DFT results

With SevenNet-0 (machine-learned potential), we obtain for TiVP2 (Imm2, #44) (+2.4% equibiaxial strain in (010)) an energy relative to the unstrained cell of 8.754 meV/atom and a mean in-plane stress, positive in tension of 3.966 GPa.
Calculations on ZnIn (Pmma, #51) with DFT-PBE yield a volume of 22 Å³/atom.
Calculations on TaMo2CN2 (P-6m2, #187) (at the lattice parameters of TaNb2CN2) with DFT-PBEsol yield a resistivity times mean free path, ρλ (along c) of 14.73 10⁻¹⁶ Ω m².
Calculations on ZrNF (F-43m, #216) (under uniaxial strain of +1% in the [001] direction, other dimensions fixed) with DFT-PBEsol yield a static permittivity of 37.
Calculations on PbLaScO4 (I4mm, #107) with DFT-PBEsol yield a hole mass (harmonic mean over directions) of 0.857 m_e.
Calculations on rhombohedral Sb (-0.5% equibiaxial strain in (0001)) with DFT-PBE yield an energy relative to the unstrained cell of 0.427 meV/atom and a mean in-plane stress, positive in tension of -0.422 GPa.
Calculations on InAl2 (I4/mmm, #139) with DFT-PBEsol (remark: without LO-TO splitting) yield a top optical phonon of 266 cm-1.
With r2SCAN+D3(BJ), we obtain for SiBr4 (P2_1/c, #14) (at p = 1 GPa) a longest distance from Br to its first shell of neighbours of 2.191 Å and a change in volume of -9.225 %.
When unstrained SrCoO3 (cubic perovskite, Pm-3m) is measured, the saturation moment per atom is 0.5 μB. With RPBE, we obtain for cubic perovskite SrCoO3 (-0.5% equibiaxial strain in (001)) a net moment of 0.5 μB/atom.
Calculations on Ni4GeSi3 (R3) with DFT-PBE yield a density of states within about 0.2 eV of the Fermi level of 0.338 states/eV per atom.
When CsI (Pm-3m) is measured, the volume is 47.62 Å³/atom (diffraction). With MS2, we obtain for CsCl-type CsI (Pm-3m) a volume of 49 Å³/atom.
With DFT-PBEsol, we obtain for Li2MoO4 (Fd-3m, #227) a computed smallest direct gap of 3.958 eV.
Calculations on a sheet of GeSb2Se4 (+1.2% biaxial strain in its plane) with rev-vdW-DF2 (remark: doubtful) yield a work function of 5.2 eV.
With LAK, we obtain for La5Sn3 (P6_3/mcm, #193) (+3% equibiaxial strain in (10-10)) a computed band gap of 0.0 eV.
Calculations on C36 Laves phase NbCo2 (under uniaxial strain of +2.4% in the [1-100] direction, other dimensions fixed) with DFT-PBEsol yield a density of states within about 0.4 eV of the Fermi level of 1.538 states/eV per atom, an energy relative to the unstrained cell of 8.796 meV/atom and a uniaxial stress, positive in tension of 9.655 GPa.
Calculations on an atomically thin sheet of InS (uniaxially strained in-plane by +1.5%, normal to a shortest lattice vector) with PBE+SOC yield a mean electron mass of 0.24 m_e.